Within LDA, a (110)-oriented tetragonal ZnAgMn surface in P4/nmm (7.9 Å film) is found to have a density of states within about 0.2 eV of the Fermi level of 0.821 states/eV per atom.
Within PBEsol+DMFT, cubic AlCoMn2 in F-43m is found to have a largest lasting moment of a d shell in the paramagnet of 3.171 μB and a largest instantaneous moment of a d shell of 3.424 μB.
Ti substituting for Mo in TaVMoRu in P4mm (1 in 8) was studied in r²SCAN, where its substitution energy equals 0.28 eV.
tetragonal Mo2MgSi2 in P4/mbm was studied in GGA-PBEsol, where its volume equals 14.4 Å³ per atom.
Within GFN1-xTB (tight binding), an arsenic-for-germanium substitution (AsGe) (site 3 of 4) in triclinic GeSiC in P1 (1 in 8) is found to have a density of states within about 0.4 eV of the Fermi level of 0.212 states/eV per atom.
The (110) surface of Ti2Pt2InBi in I-42d (8.8 Å film) was studied in MACE-MPA-0+D3(BJ) (machine-learned potential), where its surface energy equals 1.63 J/m².
Within AM05, Sn substituting for As in H6AsNO4 in I-42d (1 in 4) (remark: doubtful: it includes the strain energy of another functional's geometry) is found to have a substitution energy of 2.30 eV.
A lithium-for-palladium substitution (LiPd) (site 2 of 2) in D022 Pd3Nb in I4/mmm (1 in 27) was studied in GGA-PBEsol, where its density of states within about 0.4 eV of the Fermi level equals 0.503 states/eV per atom.
A zinc-for-indium substitution (ZnIn) in tetragonal AgInTe2 (silver indium telluride) in I-42d (1 in 8) was studied in r²SCAN, where its calculated widest gap near the Fermi level equals 0.625 eV and its calculated gap between filled and empty levels equals 0.000 eV. When undoped AgInTe2 (I-42d) is measured, the band gap is 0.96 eV.
An isolated sheet of monoclinic Mo3Nb2S7Se3 in Cm (2 layers) was studied in r2SCAN+rVV10, where its density of states within about 0.2 eV of the Fermi level equals 0.254 states/eV per atom.
Na2PdH6 in Fm-3m was studied in HSE06, where its energy of formation equals -0.24 eV per atom.
Within LDA, a lead-for-indium substitution (PbIn) (site 2 of 8) in trigonal In8N5As3 in P3m1 (1 in 24) is found to have a density of states within about 0.4 eV of the Fermi level of 0.143 states/eV per atom.
Within LDA, the (001) surface of Pd3AuCu in C2/c (8.9 Å film) is found to have a work function of 5.61 eV.
Within r²SCAN, trigonal NbTi5CN5 in P3m1 is found to have a lattice constant a of 3.017 Å and a lattice constant c of 14.91 Å.
Within PET-OMat-S (machine-learned potential), La substituting for Ba (site 2 of 2) in BaSb in P-62m (1 in 18) is found to have a substitution energy of -0.07 eV.
Hf substituting for Sc in ScCu6Si2 in P4/mmm (1 in 4) was studied in r2SCAN+SOC (remark: doubtful: it includes the strain energy of another functional's geometry), where its substitution energy equals 0.41 eV.
a (100)-oriented tetragonal Cd5Se3Te2 surface in I-4m2 (8.8 Å film) was studied in HSE06, where its surface energy equals 0.26 J/m².
The (010) surface of monoclinic Ba2SiO4 (barium orthosilicate) in P2_1/m (11.4 Å film) was studied in GGA-PBEsol, where its electron affinity equals 1.62 eV.
a (100)-oriented tetragonal Zn2MgSSe2 surface in I-4m2 (6.0 Å film) was studied in HSE06, where its calculated band gap equals 3.16 eV.
Within r²SCAN, neutral antisite aluminum on the nickel sublattice (AlNi) (next to 6 Al and 4 Ni) in orthorhombic Al7Ni5Ca in Imm2 (26-atom cell) is found to have a mean outward shift of the defect site's first shell of neighbours of 0.059 Å and a largest shift of a host atom of 0.167 Å.
A phosphorus-for-nitrogen substitution (PN) (next to 3 Hf and 3 Mo) in trigonal MoZr2HfN4 in P3m1 (1 in 16) was studied in r2SCAN+SOC, where its density of states within about 0.4 eV of the Fermi level equals 0.362 states/eV per atom.
Within r²SCAN, orthorhombic AgTlK2H4 in Imm2 is found to have an energy of formation of -0.12 eV per atom.
a (10-10)-oriented hexagonal GaVO3 surface in P6_3/mmc (10.9 Å film) was studied in HSE06, where its calculated band gap equals 2.65 eV.
Within r²SCAN, AlTi2C MAX phase in P6_3/mmc is found to have a density of states within about 0.4 eV of the Fermi level of 0.368 states/eV per atom.